First-principles data

Formula & Space group & Case & experimental value & Method & Remark & Result \\
\hline
Pt3Fe & P4/mmm & +1.2% biaxial strain in the (001) plane & - & MACE-MPA-0 (machine-learned potential) & - & energy relative to the unstrained structure 4.010 meV/atom; mean in-plane stress (negative in compression) 3.462 GPa \\
TiMoSi$_{2}$ & Pmm2 & biaxially strained by +1.5% in the (001) plane, cell otherwise fixed & - & optB88-vdW & - & density of states N(E) averaged over approximately E$_{F}$ ± 0.2 eV 0.478 states/eV per atom; mean carrier speed at the Fermi energy 5.154 10⁵ m/s \\
Mo$_{5}$Ag$_{2}$ & Fmmm & - & - & PBEsol & - & density of states N(E) averaged over approximately E$_{F}$ ± 0.2 eV 0.678 states/eV per atom \\
TlAl$_{2}$CSb & P4mm & - & - & LDA & - & density of states N(E) averaged over approximately E$_{F}$ ± 0.2 eV 0.403 states/eV per atom \\
alpha-NaS & P-62m & - & - & HSE06@PBE & - & calculated direct gap E$_{g}$,dir 2.783 eV \\
rock-salt AgCl & Fm-3m & +0.75% uniaxial strain along [110] & unstrained AgCl (Fm-3m): electron mass 0.431 m_e (polaron mass, cyclotron resonance) & PBEsol+D3 & - & CBM effective mass 0.25 m₀ \\
ThRh$_{2}$ & P6$_{3}$/mmc & - & - & r2SCAN & - & min. optical phonon freq. at Γ (imag. as negative) 60.77 1/cm \\
cubic WO$_{3}$ & - & +0.8% biaxial strain parallel to (001) & unstrained WO3 (P21/c): volume 13.22 Å³/atom (diffraction) & PBEsol & - & V/N 14.0 Å³/atom \\
Ti3Ag & Pm-3m & - & - & PBEsol & doubtful: differences from other cells or methods may come from unequal k-meshes, smearings or other settings & maximum spin magnetic moment on a single atom 0.000 μB \\
Al$_{2}$PBr & R$\bar{3}$m & at 1.5 gigapascals & - & LDA & - & density of states N(E) averaged over approximately E$_{F}$ ± 0.2 eV 0.433 states/eV per atom \\
SrHfO3 & R3m & at 20 GPa & - & PBEsol & doubtful & average nearest-neighbor distance ⟨d$_{NN}$⟩ 2.153 angstrom; minimum distance from Sr to its nearest neighbors 2.809 angstrom; first-shell Sr bond distance (max.) 2.817 angstrom \\
HfZr & P-6m2 & -1% biaxial strain in the (0001) plane & - & PBEsol & - & min. optical phonon freq. at Γ (imag. as negative) 76.54 1/cm \\
ordered In$_{0.25}$Ga$_{0.25}$Al$_{0.5}$N & P3m1 & - & - & GW (G0W0@PBE) & - & calculated VBM–CBM gap 2.13 eV \\
Hf2V & P-3m1 & - & - & PBE & - & formation energy from the elements 0.18 eV/atom \\
Zn2GeSiN4 & P21 & -3% uniaxial strain along [100] & - & HSE06@PBE & - & calculated VBM–CBM gap 3.92 eV \\
In2GaAlO6 & R3 & at 4 GPa & - & PBEsol & - & change in cell volume -1.968 % \\
SiO2 & C2 & +0.75% biaxial strain in the (001) plane & unstrained SiO2 (phase not stated): density 2.6 g/cm³ (298 K) & PBE & - & a-axis length 7.721 angstrom; unit-cell edge length b 12.16 angstrom; unit-cell edge length c 4.948 angstrom; density 1.882 g/cm^3; average nearest-neighbor distance ⟨d$_{NN}$⟩ 1.630 angstrom; minimum distance from Si to its nearest neighbors 1.619 angstrom \\
SnSi7C8 & Cm & +3% shear strain between [001] and [010] & - & PBEsol & - & directionally averaged hole effective mass (harmonic mean) 0.695 m₀; energy relative to the unstrained structure 5.114 meV/atom; shear stress σ$_{s}$ 4.975 GPa \\
MgZnF4 & I41/amd & - & - & PBE+D3 & - & CBM effective mass 0.45 m₀ \\
TiO$_{2}$ & P4$_{2}$/mnm & in the SnO$_{2}$ lattice & unstrained TiO2 (anatase, I41/amd): smallest direct gap 3.5 eV & HSE06 & - & calculated direct gap E$_{g}$,dir 2.849 eV \\
SrSnO$_{2}$ & P4mm & - & - & r²SCAN+rVV10 & - & calculated VBM–CBM gap 1.38 eV \\
GaAlSb2 & Pmc21 & - & - & PBE & - & min. optical phonon freq. at Γ (imag. as negative) 42.06 1/cm \\
B2 CoFe & Pm-3m & -2.4% biaxial strain in the (001) plane & - & MEAM (force field) & without LO-TO splitting & highest-frequency Γ mode without LO–TO splitting 297 1/cm \\
CdZrNSb & P3m1 & - & - & PBE & without LO-TO splitting & highest-frequency Γ mode without LO–TO splitting 699 1/cm \\